At the MEAM (force field) level, MoPt4 in I4/m (+2.4% biaxial strain in the (001) plane) shows a cell volume per atom of 15.1 Å³/atom.
At the r2SCAN meta-GGA level, Ta2NbMo3 in I4/mmm (I4/mmm order with 56% unlike pairs) shows an E_form of -0.18 eV atom⁻¹.
According to HSE06 hybrid DFT, B2 TiPd (at 2.5 GPa) has a cell volume per atom of 15.5 Å³/atom. Measurements on TiPd (Pm-3m) at ambient pressure find a volume of 16.08 Å³/atom (diffraction).
According to HSE06 hybrid DFT, SrBiFeSnO6 in R3 (on the lattice of SrBiFeTiO6) has a calculated electronic band gap of 3.16 eV.
According to r2SCAN meta-GGA, Fe7Pb in I4/mmm has an E_form of 0.18 eV atom⁻¹.
According to r2SCAN+rVV10, Ni3AgCu2Al2 in Pmmm has an electronic density of states near the Fermi level (within about 0.2 eV) of 0.337 states/eV per atom.
According to HSE06 hybrid DFT, TiPt2Al5 in P2/m has an E_form of -0.62 eV atom⁻¹.
At the HSE06+D3(BJ) level, Al4Te2SeS in R3m shows a second-order elastic constant C13 of 13.98 GPa, a second-order elastic constant C33 of 43.20 GPa, a second-order elastic constant C44 of 13.80 GPa and a ν_VRH of 0.237.
At the HSE06 hybrid DFT level, Cu2CdSnS3Se in P1 shows a calculated electronic band gap of 0.97 eV.
At the PBEsol+DMFT level, Ru2IrO6 in P-3m1 shows a largest long-lived d-shell local moment in the paramagnetic state of 0.100 μB, an instantaneous d-shell moment (maximum over sites) of 1.275 μB and a quasiparticle mass enhancement factor m*/m_b of 1.082.
According to r2SCAN+rVV10, PtNi3Se6 in R3 has a cell volume per atom of 17.9 Å³/atom.
According to DFT (PBEsol), InNaO in Pmmm (at 2.5 GPa) has a calculated electronic band gap of 0.00 eV.